DFT results

We ran HSE06 on GdBiS₃ in Cm and found that its calculated band-gap energy is 2.8 eV.
When PtCu₆(101̄1) in R3̄m (6.9 Å film) is calculated with r2SCAN+D3(BJ), the calculated band-gap energy is 0.0 eV.
When TaAu₅(010) in Amm2 (8.4 Å film) is calculated with PBEsol, the calculated band-gap energy is 0.0 eV.
We ran HSE06 on MoCoNi₂(001) in Cmcm (4.1 Å film) and found that its calculated band-gap energy is 0.0 eV.
We ran r2SCAN on Cs₂SnCl₃Br in I4mm and found that its calculated band-gap energy is 1.7 eV.
We ran HISS on CoAuCu₄Sn₆(101̄0) in P3̄m1 (10.6 Å film) and found that its calculated band-gap energy is 0.0 eV.
When the (11-20) surface of Bi2AsSe in R-3m (10.2 Å film) is calculated with LDA, the calculated band-gap energy is 0.0 eV.
We ran DD-r2SCANH on SrZnO₂ (strontium zinc oxide) in Cmcm and found that its calculated band-gap energy is 5.0 eV. As measured, SrZnO2 (Pnma) has a band gap of 3.95 eV (nanostructure, optical absorption edge).
We ran B3PW91 on wolframite-type gallium niobate and found that its calculated band-gap energy is 5.0 eV.
When Ca₂AgAu₃Ge₂S₈ in P2 is calculated with sX-LDA, the calculated band-gap energy is 1.6 eV.
We ran TASK on SrSeO3 in P21/m and found that its calculated band-gap energy is 4.9 eV.
We ran HSE06 on CaCuZnAl(112̄0) in R3m (6.4 Å film) and found that its calculated band-gap energy is 0.0 eV.
When Sr₃PbO₅ in P4̄3m is calculated with B3LYP, the calculated band-gap energy is 2.0 eV.
We ran HSE06 on the (11-20) surface of CaScPt2Ga2 in P-3m1 (8.7 Å film) and found that its calculated band-gap energy is 0.0 eV.
We ran HISS on Mg2Ag2BiSb in Imma and found that its calculated band-gap energy is 0.0 eV.
When HgMg₂S₂Te in P3m1 is calculated with B3PW91, the calculated band-gap energy is 1.3 eV.
When LiScPdSn in F4̄3m is calculated with MGGAC, the calculated band-gap energy is 0.4 eV.
When Bi₃InSe₆(100) in Cmc2₁ (11.5 Å film) is calculated with PBEsol, the calculated band-gap energy is 0.9 eV. In experiments on Bi1.5In0.5Se3 (alloy, R-3m), the band gap is 0.6 eV (film, optical).
When MoPt₆Pd in P4/mmm is calculated with HSE06, the calculated band-gap energy is 0.0 eV.
When CaMgAgGa(110) in F4̄3m (7.3 Å film) is calculated with HSEsol, the calculated band-gap energy is 0.0 eV.
We ran HSE12s on Mg₄CuZn(100) in I422 (6.5 Å film) and found that its calculated band-gap energy is 0.0 eV.
When BeSiSb₂ in I4̄2d is calculated with TASK, the calculated band-gap energy is 1.0 eV.
We ran HSE12 on a (001) film of CsLiPbSe2 (about 10 Å thick (on the ordered crystal's own axes), with Rb for the outermost Cs) and found that its calculated band-gap energy is 2.3 eV.
We ran r2SCAN on La₂Zn₂In(100) in P4/mbm (14.4 Å film) and found that its calculated band-gap energy is 0.0 eV.